crystal  symmetry  system  measured  functional  remark  result
γ-CuI  -  -  band gap = 3.1 eV (γ, direct)  LDA  -  computed E_g (direct) 1.071 eV
CoAuAg2  #25  -  -  PBE  -  D_calc 12.03 g/cc; mean nearest-neighbour distance 2.798 Å; a-axis lattice constant 2.799 Å; lattice constant b 4.627 Å; unit-cell parameter c 5.028 Å; average Co-site bond length (12 nearest neighbors) 2.839 Å
NaPb3  #123  -  -  r2SCAN  doubtful  electronic DOS in a window of about ±0.2 eV centered on the Fermi energy 0.483 states/eV per atom; mean Fermi velocity ⟨v_F⟩ 5.876 10⁵ m/s
ordered PdIn0.5Al1.5  #42  biaxially strained by +2% in the (100) plane  -  MS2  -  electronic DOS in a window of about ±0.2 eV centered on the Fermi energy 0.398 states/eV per atom
MoCr3O8  #10  -2.4% [001] uniaxial strain  -  PBEsol  -  computed E_gap 0.00 eV
GeSiN2O  #4  biaxially strained by -2.4% in the (001) plane  -  PBE  -  volume per atom 12.7 Å3/atom
Ca2H3PO6  #189  -  -  PBE0@PBE  -  computed E_gap 4.19 eV
Sc3TiN4  Pm-3m  +3% uniaxial strain along [111]  -  r2SCAN  doubtful  electronic DOS in a window of about ±0.2 eV centered on the Fermi energy 0.167 states/eV per atom
Sn2GeC  #115  at p = 2 GPa  -  LDA  -  volume per atom 21.1 Å3/atom
LiNbO3  C2/m  -  LiNbO3 (hexagonal, R3c): formation enthalpy = -1365.2 kJ/mol (298 K)  r2SCAN  -  formation energy from the elements -2.74 eV/atom
RuO2  #136  biaxially strained by +2.4% in the (001) plane  unstrained RuO2 (P42/mnm): band gap = 0 eV (a metal, no gap)  PBEsol  -  computed E_gap 0.00 eV
Fe2CoNi  #123  at the lattice parameters of Fe2CoPd  -  PBEsol  -  mean nearest-neighbour distance 2.563 Å; average Ni-site bond length (12 nearest neighbors) 2.577 Å
YAlN2  R-3m  -  -  LDA  -  computed E_g (direct) 1.959 eV
Pb2TiSnO6  #25  (100) biaxial strain, ε_∥ = +1.5%, ε_⊥ = 0  -  revPBE  -  computed E_g (direct) 1.575 eV
tetragonal PbTiO3  P4mm  -  -  LDA  -  energy per atom referenced to the I4/m structure -10.82 meV per atom
MnZnOTe  P3m1  -1% biaxial strain in the (0001) plane  -  PBE  -  electronic DOS in a window of about ±0.2 eV centered on the Fermi energy 0.096 states/eV per atom; spin polarization ratio near the Fermi energy 37.52 %; largest local spin magnetic moment μ_spin 4.429 μB; energy difference ΔE with respect to the unstrained lattice 1.340 meV per atom; avg. in-plane stress (+ = tension) -0.933 GPa
In2NAs  #31  biaxially strained by +3.6% in the (001) plane  -  PBE  -  avg. in-plane stress (+ = tension) 4.316 GPa
FeSn2  #69  -2% [001] uniaxial strain  unstrained FeSn2 (I4/mcm): volume = 18.92 Å³/atom (295 K, diffraction)  PBE  -  volume per atom 18.9 Å3/atom
ordered ZnS0.2Te0.8  #160  -  -  PET-MAD-S 1.6 (machine-learned potential)  -  polycrystalline shear modulus in the Voigt-Reuss-Hill approximation 25.49 GPa; modulus of elasticity (Hill average) 65.50 GPa; C11 88.52 GPa; C12 33.09 GPa; C13 28.55 GPa; C33 99.08 GPa
RuCoNi2Si8  P2/m  -  -  MS2  -  volume per atom 13.3 Å3/atom
Y5LuTa2O14  #12  -  -  PBEsol  -  formation energy from the elements -3.48 eV/atom
Pd4GeSi3  R3  -  -  PBE  -  electronic DOS in a window of about ±0.2 eV centered on the Fermi energy 0.295 states/eV per atom
Al2B3As5  #160  -  -  r2SCAN  -  formation energy from the elements -0.10 eV/atom
Au3AgIn  #156  biaxially strained by +2% in the (0001) plane  -  LDA  -  electronic DOS in a window of about ±0.2 eV centered on the Fermi energy 0.312 states/eV per atom; energy difference ΔE with respect to the unstrained lattice 8.781 meV per atom; avg. in-plane stress (+ = tension) 3.736 GPa